DFT results

compound	space group	system	theory	mean atomic volume [Å3/atom]	expt.
Fe3 Rh2 Se12 Te1	No. 11	non-spin-polarized	r2SCAN	20	-
Bi4Fe3CrO12	P1	-	r2SCAN	12	-
Cu2 Se2 Tl1	No. 139	-	r2SCAN	21	-
Mg1 N8 Sc1 Ti6	No. 225	-	r2SCAN	10	-
Hg1 Sb2	No. 164	-	r2SCAN+rVV10	29	-
wurtz-stannite Cu₂CdSiSe₄	-	-	r2SCAN	22	-
Mn2WSi	Fm-3m	-	PBEsol	12	-
Bi2 Fe1 Ga1 O6	No. 1	-	r2SCAN+U	13	-
IrCuSb	P63/mmc	-	r2SCAN+rVV10	16	-
zinc-blende MgTe	-	-	HSE06+D3	32	MgTe (P63mc): volume 33.00 Å³/atom (diffraction)
Ge1 Se2 Sn1	No. 31	-	rev-vdW-DF2	25	-
Co1 Cr4 Mg1 O8	No. 216	-	r2SCAN+U	10	-
Tl2Sb2O(PO4)2	P21212	-	r2SCAN	18	-
Li2 N7 Y6	No. 166	-	r2SCAN	14	-
LaZnAl3	I4mm	-	r2SCAN	20	-
Se2 Si7	No. 119	-	r2SCAN+rVV10	22	-
Br2 Hf1 O1	No. 71	-	r2SCAN	26	-
Nb1 O4 Pr1	No. 15	-	HSE06	14	-
Ti1 Zr1	No. 187	-	r2SCAN	21	-
C1 Cl3 Y3	No. 214	-	r2SCAN	22	-
Mg3As2I12	P622	-	HSE06	70	-
Be3 Br4 Hg1 I4	No. 9	-	r2SCAN	71	-
Co1 Mn2 O6 Rb1	No. 162	-	r2SCAN+U	14	-
Ga2 O1 Ti6	No. 225	-	r2SCAN	15	-
Ni1 O4 Pd3	No. 69	-	r2SCAN+U	12	-
As1 Cd1 Cs2 Cu1 K2 Sn1	No. 51	-	r2SCAN	37	-
Ag4 Pd5 Sm1	No. 115	-	r2SCAN	17	-
Al1 Ga1 O3	No. 33	-	r2SCAN	10	-
B2 F8 Mg1	No. 164	-	r2SCAN	12	-
Ru2InP	Pmmn	-	r2SCAN	16	-
Ca7Ge2Bi2	R-3m	-	r2SCAN	33	-
ScMo3B8	P6/mmm	-	r2SCAN	9	-